First-principles data

- zirconium carbosulfide MAX phase, Hf-on-Zr substitution (HfZr), 25% Hf-doped: LDA DOS near EF (about ±0.4 eV) 0.215 states/eV per atom
- Co2ZnS4 (Fd-3m, No. 227), neutral native Co interstitial (Co(i)), 28-site supercell: PBEsol (remark: doubtful: the moment doesn't fit the electron count, so bands are partly filled on this k-mesh) net μ_spin per cell 0.555 Bohr magnetons, largest atomic spin magnetic moment 0.269 Bohr magnetons
- NiCoB2 (Amm2, No. 38): PBEsol length of lattice vector a 2.977 Å, length of lattice vector b 2.869 Å, c lattice constant 7.217 Å
- tetragonal bismuth oxybromide (P4/nmm, No. 129): SevenNet-l3i5+D3(BJ) (machine-learned potential) cell volume per atom 20.7 Å³/atom [observed: volume = 20.64 Å³/atom (diffraction)]
- molybdenum ditelluride, nanosheet: r2SCAN CBM depth below vacuum 3.93 eV
- iridium disulfide (001) surface (Pa-3, No. 205), 8.5 Å thin film: PBEsol WF 5.05 eV
- GeSi2C2Sn (I-4m2, No. 119), neutral missing Ge atom (VGe), 54-site supercell: PBEsol mean radial displacement of the defect's first coordination shell (positive outward) -0.248 Å, largest atomic shift in the host crystal 0.426 Å
- indium monotelluride, (110) surface slab, with a thickness of about 13 Å: LDA calculated bandgap 0.00 eV